Simulation summary

When the (010) face of Ba₂SiO₄ [P2₁/m, No. 11] (film thickness 14.2 Å) is calculated with HSE06, the surface energy per unit area is 0.6 J m⁻². We ran HSE06 on the (100) surface of CsGdTe4 [P4/nbm] (6.8 Å film) and found that its calculated energy gap is 1.5 eV. We ran PET-OMAD-S (machine-learned potential) on Zr₃Sc₅Pb₈ [Cm, No. 8] and found that its volume is 24 Å^3/atom. We ran PBEsol on CrW₅Os₂S₈ [P1, No. 1] and found that its calculated energy gap is 0.0 eV. When a Mo atom occupying an Y lattice site (Mo_Y) in tetragonal YC₂ [I4/mmm, No. 139] (substituted fraction x = 1/16) is calculated with HSE06, the D(E) averaged from about 0.4 eV below to about 0.4 eV above EF is 0.208 states/eV per atom. We ran PET-OMAD-S (machine-learned potential) on AgSbS₂ [Pnma, No. 62] and found that its volume is 23 Å^3/atom. Experiment gives AgSbS2 (C2/c) a volume of 23.17 Å³/atom (diffraction). We ran PBEsol on the (100) face of Sc₆GeTe₅ [C2/m, No. 12] (film thickness 10.0 Å) and found that its D(E) averaged from about 0.2 eV below to about 0.2 eV above EF is 0.677 states/eV per atom. We ran PBEsol on the (100) face of Ti₄MoC₄ [I4/m, No. 87] (film thickness 6.8 Å) and found that its D(E) averaged from about 0.2 eV below to about 0.2 eV above EF is 0.476 states/eV per atom. We ran HSE06 on AuCu₅Sn₆ [P-31m, No. 162] (remark: doubtful: it includes the strain energy of another functional's geometry) and found that its formation energy per atom is 0.0 eV per atom. When A15 Ti₃Au is calculated with LDA, the D(E) averaged from about 0.4 eV below to about 0.4 eV above EF is 1.147 states/eV per atom. When the (100) surface of LaPdCuSn2 [P4/nmm] (4.5 Å film) is calculated with HISS, the D(E) averaged from about 0.2 eV below to about 0.2 eV above EF is 0.553 states/eV per atom. We ran PBEsol on the (001) face of YNi₄As₂ [P4₂/mnm, No. 136] (film thickness 5.6 Å) and found that its surface energy per unit area is 1.8 J m⁻². We ran rMS-RPBEl on CeIrGa3 [Fmm2] and found that its volume is 19 Å^3/atom. When a Te atom occupying a Br lattice site (Te_Br) (site 1 of 2) in SbBrCl₃ [P1, No. 1] (substituted fraction x = 1/6) is calculated with r2SCANh, the calculated energy of the lowest unoccupied state relative to the highest occupied state is 1.821 eV, the total spin magnetic moment of the cell is 1 μB and the largest local magnetic moment (spin contribution) is 0.581 μB. When a neutral Br interstitial in KNaTeBr6 [P312] (27-atom cell) is calculated with HSE06+SOC, the calculated energy of the lowest unoccupied state relative to the highest occupied state is 1.900 eV, the total spin magnetic moment of the cell is 0.987 μB, the largest local magnetic moment (spin contribution) is 0.432 μB and the largest absolute orbital contribution to an atom's magnetic moment is 0.025 μB. We ran r2SCAN+rVV10 on a Rh atom occupying a Si lattice site (Rh_Si) in thortveitite-type In₂Si₂O₇ (substituted fraction x = 1/6) and found that its total spin magnetic moment of the cell is 1 μB and its largest local magnetic moment (spin contribution) is 0.501 μB. We ran WC on a (101)-oriented film of BaRu₂As₂ (thickness ≈ 8 Å, indices referred to the ordered cell, P substituted for the outermost As) and found that its D(E) averaged from about 0.2 eV below to about 0.2 eV above EF is 0.823 states/eV per atom. We ran PBEsol on the (100) face of SrAc₂S₂H₄ [I4/mmm, No. 139] (film thickness 8.3 Å) and found that its EA is 2.5 eV. When a neutral Al-on-Sn antisite (Al_Sn) (site 3 of 4) in ZrMn₆AlSn₅ [P-6m2, No. 187] (39-atom simulation cell) is calculated with LDA (remark: doubtful), the total spin magnetic moment of the cell is 34.84 μB. We ran PET-MAD-S 1.6 (machine-learned potential) on a neutral vacancy on the Rh sublattice (V_Rh) (14-fold site) in HfRh₃Ge₂ [P6₃/mmc, No. 194] (36 atoms per supercell, pure elements as reference) and found that its energy of formation is 1.6 eV. We ran HSE12 on the (110) surface of BaHfWN4 [P21/m] (7.9 Å film) and found that its calculated direct band gap is 3.248 eV. We ran HSE06 on CsMnBiCl₆ [P312, No. 149] and found that its largest local magnetic moment (spin contribution) is 4.636 μB. We ran optB88-vdW on Rh6In3B2Sn2 [P-62m] and found that its D(E) averaged from about 0.4 eV below to about 0.4 eV above EF is 0.356 states/eV per atom. When MoSiGe [P3₂12, No. 153] is calculated with HSE03 (remark: doubtful: it includes the strain energy of another functional's geometry), the excess enthalpy over a mechanical mixture of P6222 MoSi₂ and P6222 MoGe₂ is 30.55 meV per atom. We ran r2SCAN+D3(BJ) on In₂Al₅GaTe₄S₄ [Cm, No. 8] (remark: doubtful: the gap is so narrow that the bands may be inverted) and found that its electron band mass is 0.52 m_0. When the (100) surface of CeRuSi3 [I4mm] (6.2 Å film) is calculated with HSE06, the calculated energy gap is 0.0 eV. In the lab, bulk CeRuSi3 (I4mm) shows a band gap of 0 eV (a metal, no gap). We ran PBEsol on a Lu atom occupying an Y lattice site (Lu_Y) (15-fold site) in Y₅Sb₃ [P6₃/mcm, No. 193] (substituted fraction x = 1/20) and found that its substitution energy E_sub is 0.4 eV. When Ge substituting for Al (site 2 of 2) in HgAl2S4 [I-4] (1 in 16) is calculated with HSE06 (remark: doubtful: it includes the strain energy of another functional's geometry), the substitution energy E_sub is 3.5 eV. When Mn substituting for Co in Y2RuCo [P4/mmm] (1 in 8) is calculated with PBEsol, the substitution energy E_sub is 0.6 eV. We ran EAM (force field) on the (10-10) surface of Fe2Co2PtNi [P-3m1] (3.5 Å film) and found that its surface energy per unit area is 2.4 J m⁻². We ran HSE06 on a Ta atom occupying a Hf lattice site (Ta_Hf) in CsRbAg₂HfSe₄ [P2, No. 3] (substituted fraction x = 1/4) (remark: doubtful: it includes the strain energy of another functional's geometry) and found that its substitution energy E_sub is 2.7 eV. We ran r²SCAN on the (100) surface of Ba2SeTe [Pmmn] (11.9 Å film) and found that its surface energy per unit area is 0.6 J m⁻².